We ran HSE06 on Sr₄As₂O (#139) and found that its computed bandgap energy is 1.83 eV.
When CdZnP₄ (#22) (with the lattice vectors of CdZnAs₄) is calculated with PBEsol, the computed bandgap energy is 0.24 eV.
We ran HSE06 on Sc₂InAlO₆ (#146) (+2% (0001) biaxial strain) and found that its computed bandgap energy is 5.22 eV.
When CdCuO₂ (#123) is calculated with r2SCAN, the computed bandgap energy is 0.00 eV.
We ran GFN1-xTB (tight binding) on GeSi₄ (#12) (+1% uniaxial deformation along [010]) and found that its computed bandgap energy is 0.44 eV. As measured, Si0.8Ge0.2 (alloy, amorphous) has an optical gap of 1.62 eV (film, hydrogenated (a-Si1-xGex:H), glow discharge).
When thortveitite-type Lu₂Si₂O₇ (+2% (001) biaxial strain) is calculated with PBE, the computed bandgap energy is 4.62 eV. In the lab, unstrained Lu2Si2O7 (C2/m) shows an optical gap of 7.15 eV (10 K, exciton peak in synchrotron VUV luminescence excitation).
We ran GW (G0W0 from PBE) on GeSiO₄ (#65) and found that its computed bandgap energy is 5.54 eV.
We ran PBEsol+U on TiIr₃O₈ (#12) (under an applied pressure of 10 GPa) and found that its computed bandgap energy is 0.00 eV.
We ran r²SCAN+rVV10 on In3ScN4 (P3m1) and found that its computed bandgap energy is 0.87 eV.
We ran LDA on Tl₃RuF₆ (#225) and found that its computed bandgap energy is 0.00 eV.
When cubic perovskite BaZrO₃ (with the lattice vectors of PbZrO₃) is calculated with GW (G0W0 from PBE), the computed bandgap energy is 4.68 eV. In experiments on unstrained BaZrO3 (perovskite, Pm-3m), the band gap is 5.0 eV (powder, optical spectroscopy).
We ran PBEsol on HfNb₃Si₄ (#6) (-1.2% uniaxial deformation along [100]) and found that its computed bandgap energy is 0.00 eV.